Simulation summary

When hexagonal GaN is calculated with PET-OMat-S (machine-learned potential), the cell volume per atom is 11.8 Å3/atom. Experiment gives it a volume of 11.52 Å³/atom (diffraction).
When SnCd3Se3Te in Pm, monoclinic (constrained to the SnGe3Se3Te lattice) is calculated with rev-vdW-DF2, the avg. NN distance r_NN is 2.778 Å and the mean Cd-site bond distance (CN = 3) is 2.864 Å.